Calculated properties

Formula; Space group; Method; Remark; Result; measured
M-type lutetium tantalate; C2/c; HSE06; -; volume per atom 11.9 Å3/atom; LuTaO4 (P2/c): volume = 11.92 Å³/atom (diffraction)
Mo2O3; R-3c; MS2; -; near-Fermi-level density of states (DOS, window half-width ≈ 0.4 eV) 0.168 states/eV per atom; -
La2GdAl3Te6; P1; MACE-MPA-0 (machine-learned potential); -; K_0 46 GPa; -
LaZrCo2Ga2; P-3m1; r2SCAN; without LO-TO splitting; maximum zone-center phonon frequency (no LO-TO splitting) 223 1/cm; -